{"formula": "NbTe5", "sg": "Cmcm, #63", "xc": "vdW-DF-cx", "average volume per atom [A^3/atom]": 30.0}
{"formula": "Ca2Sc3N4", "sg": "R-3m, #166", "xc": "GGA-PBEsol", "average volume per atom [A^3/atom]": 14.3}
{"formula": "Eu3Cu2In9", "sg": "Immm, #71", "xc": "r2SCAN meta-GGA", "remark": "the magnetic order is undecided", "magnetic moment [μB per atom]": 0.00}
{"formula": "CdZnSeS", "sg": "R3m, #160", "xc": "HSE06 hybrid DFT", "calculated energy gap [eV]": 1.63, "observed": "Cd0.5Zn0.5S0.5Se0.5 (wurtzite, P63mc): band gap 2.43 eV (film, 300 K, optical transmission)"}
{"formula": "Bi3S4Cl", "sg": "C2/m, #12", "xc": "r2SCAN meta-GGA", "ΔE_f [eV per atom]": -0.54}
{"formula": "GeSiB5", "sg": "C2, #5", "xc": "r²SCAN+rVV10", "magnetic moment [μB per atom]": 0.00}
{"formula": "Ti7Pd9Sb9", "sg": "C2", "xc": "GGA-PBEsol", "smallest unscreened plasma frequency for any polarisation direction [eV]": 0.73, "intraband plasma frequency maximised over crystal directions [eV]": 1.21, "RMS Fermi velocity v_F,rms [10⁵ m/s]": 1.19, "ρλ product [10⁻¹⁶ Ω m²]": 67.4, "resistivity–mean free path product along the most favorable axis [10⁻¹⁶ Ω m²]": 43.4, "ρλ figure of merit along the least favorable axis [10⁻¹⁶ Ω m²]": 110.5}
{"formula": "SrCaIn4Sb2As2", "sg": "P2_1/m, #11", "xc": "HSE06+D3", "magnetic moment [μB per atom]": 0.00}
{"formula": "Ti4InC3", "sg": "P6_3/mmc, #194", "xc": "r2SCAN meta-GGA", "ΔE_f [eV per atom]": -0.91}
{"formula": "Tl4Ge8S3", "sg": "P-3m1, #164", "xc": "r²SCAN+rVV10", "magnetic moment [μB per atom]": 0.00}
{"formula": "lithium borocarbide", "sg": "R3m, #160", "xc": "r2SCAN meta-GGA", "calculated energy gap [eV]": 1.46}
{"formula": "Si2B", "sg": "I4_1/amd, #141", "xc": "r2SCAN meta-GGA", "average volume per atom [A^3/atom]": 14.7}